{"compound": "vacancy-ordered double perovskite rubidium hexachlorostannate", "observed": "optical gap 4.42 eV (powder, diffuse reflectance)", "method": "RS-DDH", "computed Eg (direct) [eV]": 5.484}
{"compound": "GaAlP₂", "space_group": "#12", "system": "under 1 GPa pressure", "method": "r2SCAN-L", "atomic volume [A^3/atom]": 20.4}
{"compound": "Si₇C", "space_group": "#38", "system": "with the lattice vectors of Ge₇C", "method": "DFT-LDA", "D(E) averaged from about 0.2 eV below to about 0.2 eV above EF [states/eV per atom]": 0.072}
{"compound": "hcp Sr", "space_group": "P63/mmc", "observed": "Sr (Fm-3m): longitudinal speed of sound 2780 m/s (293 K), transverse speed of sound 1520 m/s; Sr (fcc, Fm-3m): Debye temperature 148 K", "method": "GGA-PBEsol", "polycrystalline longitudinal sound velocity [km s⁻¹]": 2.763, "transverse elastic wave velocity in the polycrystal [km s⁻¹]": 1.574, "ΘD (elastic) [K]": 139.2}